Simulation summary

r2SCAN run on ThCo4Pb [I-4m2] finished: largest atom-resolved magnetic moment = 1.75 Bohr magnetons, magnetization = 0.72 T, modulus of the electron spin polarization P(EF) = 66 %
HSE06 run on Mg7Zn3Ni5O15 [Imm2] finished: largest atom-resolved magnetic moment = 1.68 Bohr magnetons, magnetization = 0.00 T
r2SCAN run on NaPd3 [Pm-3m] (remark: the magnetic order is undecided) finished: largest atom-resolved magnetic moment = 0.17 Bohr magnetons, magnetization = 0.09 T, modulus of the electron spin polarization P(EF) = 1 %, min(E_non-FM) − EFM = 0.9 meV per magnetic atom
r2SCAN run on Mn2SnN3 [Cmc21] finished: largest atom-resolved magnetic moment = 3.47 Bohr magnetons, magnetization = 0.00 T, min(E_non-FM) − EFM = -89 meV per magnetic atom
r2SCAN run on Fe3Al2Si3 [P-4n2] finished: largest atom-resolved magnetic moment = 1.19 Bohr magnetons, magnetization = 0.00 T
r2SCAN+U run on CrMoO4 [P2_1/c] finished: largest atom-resolved magnetic moment = 2.41 Bohr magnetons, magnetization = 0.73 T, modulus of the electron spin polarization P(EF) = 100 %, min(E_non-FM) − EFM = 37 meV per magnetic atom
r2SCAN+U run on Fe2(SeO4)3 [R-3] finished: largest atom-resolved magnetic moment = 4.05 Bohr magnetons, magnetization = 0.00 T, min(E_non-FM) − EFM = -19 meV per magnetic atom
r2SCAN run on Ti2TaO6 [P4_2/mnm] (remark: the magnetic order is undecided) finished: largest atom-resolved magnetic moment = 0.34 Bohr magnetons, magnetization = 0.12 T, modulus of the electron spin polarization P(EF) = 100 %, min(E_non-FM) − EFM = 2 meV per magnetic atom
r2SCAN+rVV10 run on GdVAs30Te16Se32 [Cm] (remark: the magnetic order is undecided) finished: largest atom-resolved magnetic moment = 7.01 Bohr magnetons, magnetization = 0.03 T, min(E_non-FM) − EFM = 0.0 meV per magnetic atom
r2SCAN+rVV10 run on Co3Zn2Ga3 [C2/m] finished: largest atom-resolved magnetic moment = 1.09 Bohr magnetons, magnetization = 0.00 T, modulus of the electron spin polarization P(EF) = 0.00 %, min(E_non-FM) − EFM = -6 meV per magnetic atom
r2SCAN+rVV10 run on CoGa2 [Fddd] finished: largest atom-resolved magnetic moment = 1.10 Bohr magnetons, magnetization = 0.30 T, modulus of the electron spin polarization P(EF) = 77 %, min(E_non-FM) − EFM = 33 meV per magnetic atom
r2SCAN run on CaLaN3 [Cmcm] finished: largest atom-resolved magnetic moment = 0.26 Bohr magnetons, magnetization = 0.00 T, modulus of the electron spin polarization P(EF) = 0.00 %, min(E_non-FM) − EFM = -37 meV per magnetic atom
r2SCAN run on Lu2ScSi2 [P4/mbm] finished: largest atom-resolved magnetic moment = 0.15 Bohr magnetons, magnetization = 0.06 T, modulus of the electron spin polarization P(EF) = 8 %
r2SCAN run on AgTa4S8 [P6_3mc] (remark: the magnetic order is undecided) finished: largest atom-resolved magnetic moment = 0.18 Bohr magnetons, magnetization = 0.00 T, modulus of the electron spin polarization P(EF) = 0.00 %, min(E_non-FM) − EFM = -5 meV per magnetic atom
r2SCAN+U run on BaSr7Cu4(NO4)(AsO4)7 [Pm] finished: largest atom-resolved magnetic moment = 0.71 Bohr magnetons, magnetization = 0.00 T, min(E_non-FM) − EFM = -10 meV per magnetic atom
r2SCAN+U run on Ni8CrGe8Te7O48 [P312] finished: largest atom-resolved magnetic moment = 1.75 Bohr magnetons, magnetization = 0.00 T, min(E_non-FM) − EFM = -5 meV per magnetic atom
r2SCAN run on NiPd4Pt2 [I4/mmm] finished: largest atom-resolved magnetic moment = 1.11 Bohr magnetons, magnetization = 0.38 T, modulus of the electron spin polarization P(EF) = 61 %, min(E_non-FM) − EFM = 38 meV per magnetic atom
r2SCAN run on YCo14Ni6Al2B6 [R3m] finished: largest atom-resolved magnetic moment = 1.62 Bohr magnetons, magnetization = 0.85 T, modulus of the electron spin polarization P(EF) = 39 %, min(E_non-FM) − EFM = 20 meV per magnetic atom
r2SCAN+U run on NaFeAs2O7 [C2] finished: largest atom-resolved magnetic moment = 4.05 Bohr magnetons, magnetization = 0.00 T, min(E_non-FM) − EFM = -18 meV per magnetic atom
r2SCAN run on Ir3Te6S2 [R-3] (remark: the magnetic order is undecided) finished: largest atom-resolved magnetic moment = 0.20 Bohr magnetons, magnetization = 0.04 T, modulus of the electron spin polarization P(EF) = 3 %, min(E_non-FM) − EFM = 2 meV per magnetic atom
r2SCAN run on Co15Pt5Cu3Ga [P-3m1] (remark: the magnetic order is undecided) finished: largest atom-resolved magnetic moment = 2.06 Bohr magnetons, magnetization = 1.21 T, modulus of the electron spin polarization P(EF) = 49 %, min(E_non-FM) − EFM = 0.0 meV per magnetic atom
r2SCAN run on Mn3Al2Sn [P4/mmm] (remark: the magnetic order is undecided) finished: largest atom-resolved magnetic moment = 3.49 Bohr magnetons, magnetization = 0.00 T, modulus of the electron spin polarization P(EF) = 0.00 %, min(E_non-FM) − EFM = -84.2 meV per magnetic atom
r2SCAN+rVV10 run on TiTa3S6 [Cmcm] (remark: the magnetic order is undecided) finished: largest atom-resolved magnetic moment = 0.78 Bohr magnetons, magnetization = 0.00 T, modulus of the electron spin polarization P(EF) = 55 %, min(E_non-FM) − EFM = -3 meV per magnetic atom
r2SCAN+U run on AlTi3O8 [P2/m] (remark: the magnetic order is undecided) finished: largest atom-resolved magnetic moment = 0.12 Bohr magnetons, magnetization = 0.05 T, modulus of the electron spin polarization P(EF) = 41 %, min(E_non-FM) − EFM = 1 meV per magnetic atom
r2SCAN run on V6WO14 [P42/mnm] (remark: the magnetic order is undecided) finished: largest atom-resolved magnetic moment = 1.21 Bohr magnetons, magnetization = 0.44 T, modulus of the electron spin polarization P(EF) = 100 %, min(E_non-FM) − EFM = 3 meV per magnetic atom
r2SCAN run on Ni2Cu [Pmmn] (remark: the magnetic order is undecided) finished: largest atom-resolved magnetic moment = 0.79 Bohr magnetons, magnetization = 0.00 T, modulus of the electron spin polarization P(EF) = 0.00 %, min(E_non-FM) − EFM = -3 meV per magnetic atom
r2SCAN run on CrB [Pnma] finished: largest atom-resolved magnetic moment = 1.07 Bohr magnetons, magnetization = 0.00 T, modulus of the electron spin polarization P(EF) = 0.00 %, min(E_non-FM) − EFM = -20 meV per magnetic atom
r2SCAN+U+rVV10 run on LiNiPO4 [Cmcm] finished: largest atom-resolved magnetic moment = 1.73 Bohr magnetons, magnetization = 0.00 T, min(E_non-FM) − EFM = -7 meV per magnetic atom; vs expt.: LiNiPO4 (Pnma): ordered moment = 2.2 μB (for Ni, give or take 0.2, at 5 K, by neutron diffraction, on a single crystal)
r2SCAN+U run on TiV19O20 [I4] finished: largest atom-resolved magnetic moment = 2.21 Bohr magnetons, magnetization = 0.03 T
r2SCAN run on TlSr2RuO6 [P2_1/c] finished: largest atom-resolved magnetic moment = 1.59 Bohr magnetons, magnetization = 0.00 T, min(E_non-FM) − EFM = -6 meV per magnetic atom
r2SCAN run on Ni5SnBi [Cmcm] (remark: the magnetic order is undecided) finished: largest atom-resolved magnetic moment = 0.51 Bohr magnetons, magnetization = 0.13 T, modulus of the electron spin polarization P(EF) = 47 %, min(E_non-FM) − EFM = -0.3 meV per magnetic atom
r2SCAN+U run on Li2MnP4O12 [Pnma] finished: largest atom-resolved magnetic moment = 4.22 Bohr magnetons, magnetization = 0.00 T, min(E_non-FM) − EFM = -1 meV per magnetic atom